| crystal | symmetry | case | observed | theory | remark | result |
|---|---|---|---|---|---|---|
| Ti5Ge3 | P63/mcm | - | - | revPBE | - | μ_spin(Ti) 0.00 μ_B |
| Hg3AsS4Br | P63mc | - | a = 7.437, c = 9.347 Å (single crystal, 293 K, single-crystal X-ray diffraction) | vdW-DF2 | - | unit-cell parameter a 7.855 Å; unit-cell parameter c 9.767 Å |
| UB4 (uranium tetraboride) | P4/mbm | - | volume = 9.96 Å³/atom (diffraction) | BEEF-vdW | - | mean atomic volume 10 Å³/atom |
| K6Yb3P5S20 | C2/c | - | - | GGA-PBEsol | - | formation energy from the elements -1.0 eV per atom |
| δ-tantalum nitride | Fm-3m | - | a = 4.336 Å (δ, NaCl type, 298 K) | revPBE | - | unit-cell parameter a 4.432 Å |
| CsOs2O6 | Fd-3m | - | - | B3LYP | - | mean atomic volume 15 Å³/atom |
| NdFeO3 | Pnma | - | volume = 11.82 Å³/atom (293 K, diffraction) | vdW-DF2 | - | mean atomic volume 13 Å³/atom |
| pyrite-type OsS2 | Pa-3 | - | cohesive energy = 5.11 eV per atom (heats of formation) | r²SCAN+rVV10 | - | cohesive energy E_coh 5.44 eV per atom |
| Li2In2GeS6 | Cc | - | band gap = 3.45 eV (powder) | r²SCAN+D4 | - | calculated E_g^dir 2.46 eV |
| alpha-Ti | P63/mmc | - | volume = 17.66 Å³/atom (diffraction) | LDA | - | mean atomic volume 16 Å³/atom |
| NaSi3BO8 | P-1 | - | - | LDA | - | orientation-averaged shear modulus G 47.6 GPa; isotropic Young's modulus 118 GPa; Poisson coefficient ν in the isotropic approximation 0.241; elastic stiffness c11 219 GPa; elastic stiffness c12 14.2 GPa; elastic stiffness c13 52.3 GPa |
| WAl4 | Cm | - | - | SCAN | - | unit-cell parameter a 5.226 Å; length of lattice vector b 17.633 Å; unit-cell parameter c 5.180 Å; β 99.81 deg |
| Sn4As3 | R-3m | - | - | BEEF-vdW | the same as without the splitting, since it is a metal in BEEF-vdW | ω_max(Γ) with LO-TO splitting 162 cm-1 |
| Ag (silver) | - | - | volume = 17.06 Å³/atom (diffraction) | MS2 | - | mean atomic volume 17 Å³/atom |
| Na6Si3OS8 | P21/c | - | - | revPBE | - | calculated E_g^dir 3.45 eV |
| orthorhombic BaZn2As2 | - | - | BaZn2As2 (tetragonal ThCr2Si2-type (beta), I4/mmm): band gap = 0.23 eV (ceramic, four-probe dc conductivity) | PBE0 | - | calculated bandgap energy 1.4 eV |
| RbCuZrSe3 | Cmcm | - | a = 3.895 Å (single crystal, 293 K, single-crystal X-ray diffraction, on the paper's own axes) | HSEsol | - | unit-cell parameter a 3.872 Å; length of lattice vector b 15.142 Å; unit-cell parameter c 10.100 Å |
| CsVO3 (cesium metavanadate) | Pbcm | - | - | GGA-PBE | it relaxed far from the starting structure | formation energy from the elements -2.4 eV per atom |
| rocksalt cesium fluoride | - | - | C44 = 7.03 GPa (NaCl structure) | LAK | - | elastic stiffness c33 61.3 GPa; elastic stiffness c44 6.9 GPa; elastic stiffness c66 6.9 GPa |
| PbCrO4 | P21/c | - | volume = 14.67 Å³/atom (diffraction) | HSEsol | - | mean atomic volume 14 Å³/atom |
| CaZn2N2 | P-3m1 | - | a = 3.464, c = 6.01 Å (powder X-ray diffraction) | BEEF-vdW | - | unit-cell parameter a 3.491 Å; unit-cell parameter c 6.068 Å |
| rhombohedral bismuth | - | - | bulk modulus = 31.5 GPa (298 K, isothermal) | r²SCAN+D4, Reuss's bound, as under hydrostatic pressure | - | bulk modulus K 29 GPa |
| LiNbO3-type lithium tantalate | - | geometry: r2SCAN | smallest direct gap = 4.9 eV (298 K) | CAM-B3LYP | - | calculated E_g^dir 8.59 eV |
| NaLuS2 (sodium lutetium sulfide) | R-3m | - | - | HSE06 | - | calculated E_g^dir 4.36 eV |
| BaLa2In2S7 | Pbam | - | - | r²SCAN+D3 | - | mean atomic volume 24 Å³/atom |
| Si2ON2 | Cmc21 | - | a = 8.871, b = 5.491, c = 4.85 Å (diffraction, on the paper's own axes) | vdW-DF3-opt2 | - | unit-cell parameter a 8.923 Å; length of lattice vector b 5.501 Å; unit-cell parameter c 4.869 Å |
| phenakite (beryllium silicate) | - | - | band gap = 8.5 eV (single crystal, 300 K, estimate from VUV reflection and luminescence excitation spectra) | r²SCANh | - | calculated E_g^dir 7.73 eV |
| orthorhombic strontium hydride | - | - | formation enthalpy = -180 kJ/mol (at 298 K) | PET-OMATPES (a learned potential that was trained on r²SCAN), at its own relaxed structure and not DFT's | - | formation energy from the elements -0.7 eV per atom |
| Rh2Si | Pnma | - | - | HSE06 | - | formation energy from the elements -0.9 eV per atom |
| cubic boron arsenide | F-43m | geometry: r2SCAN | smallest direct gap = 4.12 eV (298 K, ellipsometry) | r²SCAN0 | - | calculated E_g^dir 4.82 eV |
| delafossite CuInO2 | R-3m | - | - | r²SCAN+D3 | the highest polar mode's | ω_TO(Γ) 625 cm-1 |
| Sc3CrO6 | R-3 | - | - | LDA | without LO-TO splitting | highest optical phonon frequency at Γ 698 cm-1 |